crystal & symmetry & system & theory & remark & result & measured \\
\hline
Rb$_2$MoOCl$_5$ & I4mm, #107 & cell parameters taken from K$_2$MoOCl$_5$ & DFT-HSE06 & - & magnetization M 0.1 μ_B/atom & - \\
In$_6$S$_7$ (hexaindium heptasulfide) & P2$_1$/m & -1.5% (001) biaxial strain & DFT-r2SCAN & - & unit-cell parameter a 9.031 Å; unit-cell parameter b 3.850 Å; c 17.61 Å; calculated density 5.054 g/cm^3; mean NN distance 2.610 Å; shortest In nearest-neighbour distance 2.541 Å & In6S7 (P21/m): a = 9.09, b = 3.887 Å (crystal structure determination, on the paper's own axes) \\
PtHf$_2$Se$_6$ & R$\bar{3}$ & - & rMS-RPBEl & - & directionally averaged hole effective mass (harmonic mean) 0.348 m_0 & - \\
NiAs-type NbS & P63/mmc & +3% uniaxial strain along [1-100] & PBEsol+DMFT & - & largest screened d-shell local moment in the paramagnetic phase 0.139 Bohr magnetons; largest instantaneous d-shell magnetic moment 1.697 Bohr magnetons; quasiparticle mass enhancement factor m*/m$_b$ 1.130 & - \\
In4GaP4Bi & R3m & -2% biaxial strain in the (0001) plane & GFN1-xTB (tight binding) & - & strain energy per atom 7.285 meV per atom; mean in-plane stress σ$_∥$ (positive = tensile) -2.077 GPa & - \\
C$_6$H$_4$FNO$_2$ & P1 & at 2 GPa & r2SCAN+D3(BJ) & - & cell volume per atom 9 Å3/atom & - \\
NaBiS2 & Pm & - & DFT-HSE06 & - & calculated density 5.089 g/cm^3; mean NN distance 2.743 Å & - \\
Cd$_2$SrF$_6$ & C2/m & - & DFT-PBEsol & doubtful & directionally averaged hole effective mass (harmonic mean) 5.190 m_0 & - \\
C32H34N2O2Te2 & P-1 & - & r2SCAN+D3(BJ) & doubtful & m$_e$* 2.69 m_0 & - \\
TaS$_3$ (tantalum trisulfide) & P2$_1$/m & - & PET-OMat-S (machine-learned potential) & doubtful: it includes the strain energy of another functional's geometry & enthalpy of formation -0.8 eV atom⁻¹ & - \\
FeSn5 & I4/mcm & - & DFT-PBEsol & - & bulk elastic modulus 64 GPa & - \\
Ba$_3$GeO$_5$ & P$\bar{4}$3m & - & DFT-PBEsol & - & enthalpy of formation -2.6 eV atom⁻¹ & - \\
Zn$_5$BeS$_4$Te$_2$ & R3 & - & TASK & - & computed energy gap 2.6 eV & - \\
Ir$_5$Fe$_2$Si & Pbam & - & DFT-HSE06 & not the ground state & computed energy gap 0.0 eV & - \\
PtTbC$_2$ & Amm2 & - & MS-B86bl & doubtful: it includes the strain energy of another functional's geometry & enthalpy of formation -0.3 eV atom⁻¹ & - \\
MnN$_2$Se$_2$ & P$\bar{3}$m1 & - & rev-vdW-DF2+SOC & - & magnetization M 0.5 μ_B/atom & - \\
Cu$_3$Mo & Pmmn & - & optB88-vdW & - & D(E) averaged from about 0.2 eV below to about 0.2 eV above E$_F$ 0.867 states/eV per atom & - \\
Sc$_2$SiSe & R$\bar{3}$m & uniaxial strain ∥ [11$\bar{2}$0]: +3%, transverse dimensions constant & DFT-PBEsol & - & D(E) averaged from about 0.2 eV below to about 0.2 eV above E$_F$ 0.263 states/eV per atom; average Fermi velocity 4.830 10⁵ m/s; strain energy per atom 6.624 meV per atom; uniaxial stress (tension positive) 3.657 GPa & - \\
YTeS & Cm & - & MACE-MPA-0 (machine-learned potential) & - & cell volume per atom 29 Å3/atom & - \\
Ti$_2$HfSe$_6$ & C2/m & -2.4% (001) biaxial strain, out-of-plane dimension fixed & PBEsol+DMFT & - & largest screened d-shell local moment in the paramagnetic phase 0.036 Bohr magnetons; largest instantaneous d-shell magnetic moment 1.487 Bohr magnetons; quasiparticle mass enhancement factor m*/m$_b$ 1.113 & - \\
Ni$_3$Ru & Pm$\bar{3}$m & - & WC & - & min. optical phonon freq. at Γ (imag. as negative) 175.3 cm-1 & - \\
half-Heusler NiTiGe & - & +0.8% uniaxial deformation along [111] & SevenNet-l3i5 (machine-learned potential) & - & strain energy per atom 0.412 meV per atom; uniaxial stress (tension positive) 1.116 GPa & - \\
BiCu$_3$ & R$\bar{3}$m & - & PET-OMAD-S (machine-learned potential) & - & enthalpy of formation 0.1 eV atom⁻¹ & - \\
LaOBr (lanthanum oxybromide) & P4/nmm & lattice fixed to that of YOBr & TASK & - & directionally averaged hole effective mass (harmonic mean) 0.896 m_0 & - \\